Computed values

1. HgS<sub>2</sub>Zr (space group R-3m, No. 166): HSE06 V/N 28 Å3/atom
2. MoS<sub>3</sub>SeTa (space group Cm, No. 8), 2D form, number of layers: 1: r2SCAN calculated E<sub>g</sub> 0.0 eV
3. ordered In<sub>0.5</sub>Al<sub>0.5</sub>Ag<sub>3</sub> (space group P4/mmm, No. 123): PBEsol V/N 17 Å3/atom
4. Pt3AgCu2Al2 (space group Pmmm), neutral Al-on-Cu antisite, 32-atom cell: r2SCAN avg. 1NN radial relaxation around the defect (+ outward, − inward) 0.009 Å, largest atomic shift in the host crystal 0.175 Å
5. Al<sub>3</sub>MnV<sub>12</sub> (space group Pmmm, No. 47), neutral vacant vanadium site (site 2 of 5), 32-site supercell, all Δμ = 0 relative to the elemental phases: PET-OMAD-S (machine-learned potential) ΔE<sub>f</sub> 2.0 eV
6. (110)-oriented CdSn<sub>4</sub>Te<sub>5</sub> surface (space group I4, No. 79), 20.9-Å-thick slab: HSE12s (remark: doubtful: this k-mesh is coarse for a metal) ionisation energy 4.5 eV
7. Pt<sub>4</sub>Sc<sub>2</sub>Si<sub>3</sub>Zn (space group P-4m2, No. 115), neutral zinc antisite on the silicon site (8-fold site), supercell size: 30 atoms: PBEsol near-Fermi-level density of states (DOS, window half-width ≈ 0.4 eV) 0.583 states/eV per atom
8. Zn2In2PNO2 (space group Pm): r2SCAN calculated E<sub>g</sub> 0.0 eV
9. C<sub>5</sub>Mo<sub>3</sub>NTa<sub>3</sub> (space group P2, No. 3): OFR2 near-Fermi-level density of states (DOS, window half-width ≈ 0.4 eV) 0.498 states/eV per atom
10. ScNb2Si2 (space group P4/mbm), neutral Nb vacancy, 30-atom cell: rMS-RPBEl near-Fermi-level density of states (DOS, window half-width ≈ 0.4 eV) 0.586 states/eV per atom
11. AgAsBiCuSr<sub>2</sub> (space group Cm, No. 8): r2SCAN near-Fermi-level density of states (DOS, window half-width ≈ 0.4 eV) 0.077 states/eV per atom, excess enthalpy over a mechanical mixture of P-6m2 Sr<sub>2</sub>AgCuAs<sub>2</sub> and P-6m2 Sr<sub>2</sub>AgCuBi<sub>2</sub> 18.09 meV per atom
12. As<sub>4</sub>Ga<sub>3</sub>In<sub>3</sub>P<sub>2</sub> (space group P1, No. 1), neutral vacant arsenic site (site 3 of 4), supercell size: 24 atoms: LDA calculated ε(lowest unoccupied) − ε(highest occupied) 0.000 eV
13. Br<sub>4</sub>CaLi<sub>2</sub> (space group C2/m, No. 12): LDA calculated E<sub>g</sub> 4.4 eV
14. BrF<sub>2</sub>GeNa (space group P2<sub>1</sub>/m, No. 11): PBEsol (remark: doubtful: it relaxed to a cell whose proportions differ from the given one's by over 8%) V/N 19 Å3/atom
15. PtRh2S4 (space group I41/amd), neutral S vacancy, 28-atom cell, from the pure elements: PBEsol ΔE<sub>f</sub> 2.6 eV
16. AuGaTe<sub>2</sub> (space group I-42d, No. 122): PBEsol V/N 29 Å3/atom
17. YB6 (space group Pm-3m), Re substituting for Y, 1 in 8: r2SCAN+SOC near-Fermi-level density of states (DOS, window half-width ≈ 0.4 eV) 0.121 states/eV per atom
18. ordered AlP<sub>0.5</sub>As<sub>0.5</sub> (space group R-3m, No. 166), neutral arsenic antisite on the phosphorus site, 32-site supercell, all Δμ = 0 relative to the elemental phases: LDA ΔE<sub>f</sub> 0.3 eV
19. (110)-oriented Cu<sub>2</sub>O surface (space group Cmcm, No. 63), 13.1-Å-thick slab: HSE12s (remark: doubtful: it includes the strain energy of another functional's geometry) γ<sub>surf</sub> 0.6 J m⁻²
20. Al<sub>3</sub>Cu<sub>3</sub>NbTa (space group P4mm, No. 99): r2SCAN+SOC near-Fermi-level density of states (DOS, window half-width ≈ 0.4 eV) 0.516 states/eV per atom
21. Pd<sub>8</sub>Rh (space group I4/mmm, No. 139): r2SCAN length of lattice vector a 8.278 Å, c-axis length 3.898 Å, theoretical density 11.86 g cm⁻³, average nearest-neighbor distance ⟨d<sub>NN</sub>⟩ 2.743 Å, average distance from Pd to its 12 nearest neighbors 2.760 Å
22. (110)-oriented Ag<sub>4</sub>Ca<sub>5</sub>Zn surface (space group P4/mmm, No. 123), 7.8-Å-thick slab: r2SCAN γ<sub>surf</sub> 0.7 J m⁻²
23. CaSnZn (space group F-43m, No. 216), neutral calcium antisite on the tin site, supercell size: 24 atoms: LDA near-Fermi-level density of states (DOS, window half-width ≈ 0.4 eV) 0.304 states/eV per atom
24. As<sub>2</sub>O<sub>3</sub> (space group C2, No. 5), 2D form, 4L: LDA ionisation energy 6.0 eV
25. Co6Hf2ZrSi6 (space group C2/m), neutral Co-on-Si antisite (site 1 of 3), 30-atom cell: HSE06 near-Fermi-level density of states (DOS, window half-width ≈ 0.4 eV) 0.311 states/eV per atom
26. BiN<sub>2</sub>Sc<sub>4</sub>Sn (space group P-6m2, No. 187), neutral scandium antisite on the bismuth site, 32-site supercell, all Δμ = 0 relative to the elemental phases: PBEsol ΔE<sub>f</sub> 0.9 eV
27. ordered Ta<sub>1.6</sub>Nb<sub>0.4</sub>C (space group P-1, No. 2), neutral vacant tantalum site (site 2 of 4), supercell size: 30 atoms: r2SCAN+SOC near-Fermi-level density of states (DOS, window half-width ≈ 0.4 eV) 0.371 states/eV per atom
28. K<sub>4</sub>Sb<sub>2</sub>Zn (space group R-3m, No. 166): PBEsol G<sub>H</sub> 5.81 GPa, isotropic Young's modulus in the Voigt–Reuss–Hill (VRH) scheme 15.25 GPa, C11 24.58 GPa, C12 7.80 GPa, C13 5.92 GPa
29. (101)-oriented Au<sub>4</sub>MgTi surface (space group P4/mmm, No. 123), 12.7-Å-thick slab: MGGAC near-Fermi-level density of states (DOS, window half-width ≈ 0.2 eV) 0.754 states/eV per atom
30. MgO<sub>6</sub>Ta<sub>2</sub> (space group P4<sub>2</sub>/mnm, No. 136): MN12-SX calculated maximum bandgap in the neighbourhood of the Fermi energy 4.608 eV, calculated ε(lowest unoccupied) − ε(highest occupied) 4.608 eV [observed: band gap = 4.28 eV (absorption edge in optical transmission)]
31. ordered SrSi<sub>0.25</sub>Ge<sub>0.75</sub> (space group Pmm2, No. 25), gallium dopant on a germanium site (site 1 of 3), site fraction 1/12: PET-OMat-S (machine-learned potential) substitution energy 0.3 eV
32. AsCuZn (space group F-43m, No. 216), cadmium dopant on a zinc site, site fraction 1/8: LDA near-Fermi-level density of states (DOS, window half-width ≈ 0.4 eV) 0.257 states/eV per atom